Computed values

compound  symmetry  case  functional  result  expt.
Mg₅Te₄S  Immm  -  diffusion Monte Carlo on cohesion (with LDA's fixed nodes)  cohesive energy by diffusion Monte Carlo 3.16 eV per atom  -
Al2VO5  Cmcm  -  G₀W₀@HSE06  least direct gap within one spin by G0W0 from HSE06 2.85 eV; splitting of the conduction edge between the spins by G0W0 from HSE06 0.67 eV; band gap by G0W0 from HSE06 2.83 eV; splitting of the valence edge between the spins by G0W0 from HSE06 1.83 eV  -
ThSi  Pnma  (010) surface  r2SCAN  work function 2.9 eV  -
gadolinium orthoferrite (GdFeO₃)  -  -  r2SCAN  formation energy -2.8 eV/atom  formation enthalpy = -1370 kJ/mol (compiled experimental thermochemistry)
Pb2TeS  R-3m  -  HSE06  theoretical least direct gap 1.05 eV  -
orthorhombic TeF₆  -  -  r²SCAN+rVV10  bulk modulus 14 GPa  -
Au₃AsTe₄  Pmn2₁  -  HSE06  theoretical band gap 0.0 eV  -
In₂Cr₃O₈  C2  -  HSE06  theoretical band gap 1.8 eV  -
Zr₆Rh₇Al₁₆  Fm-3m  -  PBEsol+DMFT at 600 K with a fixed double counting, paramagnetic  paramagnet's gap by DMFT 0.0 eV; mass enhancement by DMFT 1.02; electronic heat capacity coefficient γ by DMFT, per formula unit 52.9 mJ/(mol K²); largest instantaneous local moment along one axis by DMFT 1.14 μB; paramagnet's largest lasting local moment along one axis by DMFT 0.00 μB  -
FeInF₆  R-3  -  r²SCAN+U  shear modulus 29 GPa; Young's modulus 61 GPa  -
Ti₃Te₂  I4/mmm  -  r2SCAN  formation energy -0.6 eV/atom  -
BaMgSbF  P4/nmm  -  r2SCAN  formation energy -2.2 eV/atom  -
Ba₂H₃Br  P-3m1  -  r2SCAN  density 4.53 g/cm³; energy above competing phases -2 meV/atom; cohesive energy 3.23 eV/atom  -
InIrO₄  P2₁/c  -  r2SCAN  density 8.73 g/cm³; energy above competing phases 23 meV/atom; cohesive energy 4.68 eV/atom; states at Fermi level 0.16 per eV per atom  -
TiV5  C2/m  (111) surface  PBEsol  work function 4.2 eV  -
GaTeCl  Pnnm  -  HSE06  theoretical band gap 2.9 eV  -